Calculated properties

formula; symmetry; system; functional; remark; volume per atom [Å^3/atom]; observed
Ca4As2ClI; R-3m; R-3m order with 20% unlike pairs; r2SCAN; -; 30; -
ordered ZnS₀.₅Se₀.₅; #122; -; r2SCAN; -; 21; -
Cu₂Co₂TeO₆; #12; -; MACE-MPA-0 (machine-learned potential); -; 14; -
NbO2; Fm-3m; -; HSE06; -; 10; NbO2 (I41/a): volume 11.72 Å³/atom (diffraction)
IrCo₂PdGa₄; #166; -; GAM; -; 13; -
stannite Cu₂CoSnS₄; -; -; PBEsol; not the ground state; 19; volume 19.63 Å³/atom (diffraction)
Y4STe5; C2/m; -; MACE-MPA-0 (machine-learned potential); -; 34; -
C20H17N3O3; P1; at 4 GPa; HSE06+D3; -; 8; C20H17N3O3 (P1) at ambient pressure: volume 10.45 Å³/atom (293 K, diffraction)
TaAg₂; #181; -; PBEsol; -; 17; -
wurtzite InAs; -; +1% uniaxial strain parallel to [0001]; optB88-vdW; -; 30; unstrained InAs (F-43m): volume 27.79 Å³/atom (diffraction)
ZnInPTe; #160; -; LDA; -; 26; -
Ir₂Co₅; #166; (0001) plane strained biaxially by +0.75%; PET-OMat-S (machine-learned potential); -; 12; -
scheelite-type YVO₄; -; -1.5% uniaxial strain parallel to [001]; PBEsol; -; 12; unstrained YVO4 (I41/amd): volume 13.28 Å³/atom (diffraction)
C₂H₇N₃O₂; #2; (010) plane strained biaxially by -2.4%; r²SCAN+D3(BJ); -; 7; unstrained C2H7N3O2 (P-1): volume 7.98 Å³/atom (293 K, diffraction)
TiAgZn₂; #225; -; HSE12; -; 15; -
TiCo₄Ge₃; #139; (001) plane strained biaxially by -1.2%; PET-OMat-S (machine-learned potential); -; 12; -